Computed values

K1 Rb1 Sb2 Zn2 (P-3m1) was studied in r²SCAN+rVV10, where its volume per atom equals 31.6 Å^3/atom.

TiZn2Al (P4/mmm) was studied in r²SCAN, where its elastic constant C11 equals 207 GPa, its elastic constant C12 equals 72.0 GPa, its elastic constant C13 equals 71.2 GPa, its elastic constant C33 equals 199 GPa, its elastic constant C44 equals 91.9 GPa and its elastic constant C66 equals 96.9 GPa.

Rh1 Se6 Ti2 (C2/m) was studied in r²SCAN+rVV10, where its R(450 nm) equals 38 %, its R(550 nm) equals 40 %, its R(633 nm) equals 39 % and its R(650 nm) equals 38 %.

Within r²SCAN, Al3 La2 Pd4 Zn1 (P-4m2) is found to have an elastic constant C11 of 128 GPa, an elastic constant C12 of 79.7 GPa, an elastic constant C13 of 93.8 GPa, an elastic constant C33 of 124 GPa, an elastic constant C44 of 22.2 GPa and an elastic constant C66 of 0.9 GPa.

Ga5 Mn1 Sc3 (Amm2) was studied in r²SCAN, where its electric field gradient V_zz at Mn equals -1.98 ×10²¹ V/m², its EFG asymmetry (Mn) equals 0.05, its absolute value of the nuclear quadrupole coupling constant of manganese equals 15.8 MHz and its highest NQR transition frequency for Mn equals 4.73 MHz.

Within HSE, Ruddlesden-Popper Sr2IrO4 is found to have a largest magnitude of the magnetisation integrated over one Ir-centred atomic sphere of 0.49 μB and a largest magnitude of the magnetisation integrated over one O-centred atomic sphere of 0.11 μB. As measured, it has an ordered moment of 0.208 μB (tetragonal layered perovskite, single crystal, for Ir, 4 K, single-crystal neutron diffraction).

C12H44Cl12In2N6O4 (P-1) was studied in r²SCAN+rVV10, where its energy above the convex hull equals 84 meV atom⁻¹, its cohesion energy equals 3.80 eV per atom and its density equals 1.91 g/cm^3.

Ag2CuNiO4 (P2/m) was studied in r²SCAN+U, where its formation energy per atom equals -0.67 eV per atom.

Within r²SCAN+U, Br6 Ce1 Na1 Sr1 (P-31c) is found to have a formation energy per atom of -2.18 eV per atom.

Within r²SCAN, Fe3 Mn1 W2 (R-3m) is found to have an electronic density of states N(E_F) with SO coupling of 0.77 per eV per atom and a spin-orbit-corrected cohesive energy E_coh of 5.22 eV per atom.

Within r²SCAN, B6 Ca1 O10 (P2_1/c) is found to have an average partial charge on calcium by Bader partitioning of 1.68 e, an average partial charge on boron by Bader partitioning of 2.44 e and an average partial charge on oxygen by Bader partitioning of -1.63 e.

Within r²SCAN+rVV10, C11H23N3OS2 (P-1) is found to have a formation energy per atom of -0.16 eV per atom.